Calculated properties

| Formula | Space group | Case | observed | Functional | Remark | Cell volume per atom [Å³/atom] |
|---|---|---|---|---|---|---|
| WMoC | R3m | - | - | DFT-PBE | - | 12.5 |
| silver monochloride (AgCl) | P6$_{3}$mc | - | AgCl (Fm-3m): volume = 21.33 Å³/atom (diffraction) | WC | - | 26.2 |
| B11 ZrAg | P4/nmm | at 3 GPa | ZrAg (P4/nmm) at ambient pressure: volume = 19.85 Å³/atom (diffraction) | MACE-MPA-0 (machine-learned potential) | doubtful: it relaxed to a cell whose proportions differ from the given one's by over 8% | 19.6 |
| MoAu | Pm$\bar{3}$m | - | - | EAM (force field) | - | 16.6 |
| rocksalt barium monosulfide | Fm$\bar{3}$m | - | volume = 32.58 Å³/atom (diffraction) | PBE+D3 | - | 32.4 |
| BAlP$_{2}$ | P$\bar{4}$m2 | - | - | DFT-PBE | - | 16.1 |
| Mg3ZnO4 | Pm-3m | - | - | PET-MAD-S 1.6+D3(BJ) (machine-learned potential) | - | 9.3 |
| MgHgS$_{2}$ | P$\bar{4}$m2 | (001) biaxial strain, ε = -2% | - | DFT (LDA) | - | 22.9 |
| gamma-CuI | F-43m | - | volume = 29.08 Å³/atom (diffraction) | GFN1-xTB (tight binding) | - | 29.7 |
| rutile germanium(IV) oxide | P4$_{2}$/mnm | - | volume = 9.20 Å³/atom (diffraction) | DFT-r2SCAN | - | 9.3 |
| TiMoN | P3m1 | - | - | DFT-PBE | - | 12.3 |
| silver subfluoride (Ag$_{2}$F) | - | -1% uniaxial deformation along [1$\bar{1}$00] | unstrained Ag2F (P-3m1): volume = 14.56 Å³/atom (diffraction) | MACE-MPA-0 (machine-learned potential) | - | 15.3 |
| rocksalt sodium fluoride | Fm$\bar{3}$m | - | volume = 12.44 Å³/atom (303 K, diffraction) | DFT-PBE | - | 13.0 |
| ZnO | F-43m | -1% biaxial strain in the (111) plane | unstrained ZnO (P63mc): volume = 11.90 Å³/atom (293 K, diffraction) | PET-MAD-S 1.6+D3(BJ) (machine-learned potential) | - | 11.5 |
| TaPt$_{2}$Al | P4/mmm | - | - | DFT-r2SCAN | - | 15.2 |
| VCr | Pm$\bar{3}$m | - | - | SevenNet-l3i5 (machine-learned potential) | - | 12.4 |